Calculated properties

* VMgLiO₄ (I2₁2₁2₁, orthorhombic): DFT (r2SCAN) volume 12 Å³ per atom; vs experimental value: VMgLiO4 (Cmcm): volume 10.80 Å³/atom (293 K, diffraction)